Simulation summary

With r²SCAN, we obtain for Y2Zn5Sn (Cmcm) a volume of 19.4 Å³ per atom. With r²SCAN, we obtain for Hf2NiRh5 (Pbam, #55) a volume of 14.7 Å³ per atom. Calculations on Sr5GaGe2 (I4/mcm, #140) with r²SCAN yield a volume of 34.1 Å³ per atom. With r²SCAN+rVV10, we obtain for kesterite AgCuZnSnSe4 a volume of 24.3 Å³ per atom. Calculations on ZrRuSi (Pnma, #62) with r²SCAN yield a volume of 16.1 Å³ per atom. In experiments on ZrRuSi (P-62m), the volume is 15.78 Å³/atom (diffraction). Calculations on YFe4P2 (P4_2/mnm, #136) with r²SCAN yield a volume of 13.9 Å³ per atom. Calculations on Sc2I3 (C2/m, #12) with r²SCAN+rVV10 yield a volume of 34.3 Å³ per atom. With r²SCAN, we obtain for Ti3Ta3Sn2 (Pmm2, #25) a volume of 18.4 Å³ per atom. With r²SCAN+rVV10, we obtain for Ag2Te3 (R-3m, #166) a volume of 25.4 Å³ per atom. With r²SCAN, we obtain for BaSbO2F (Cmcm, #63) a volume of 18.6 Å³ per atom. Calculations on Ba6ZnGa3 (P2_1/m, #11) with r²SCAN yield a volume of 36.8 Å³ per atom. Calculations on Sc3Mg2Pd3 (Immm, #71) with r²SCAN yield a volume of 18.9 Å³ per atom.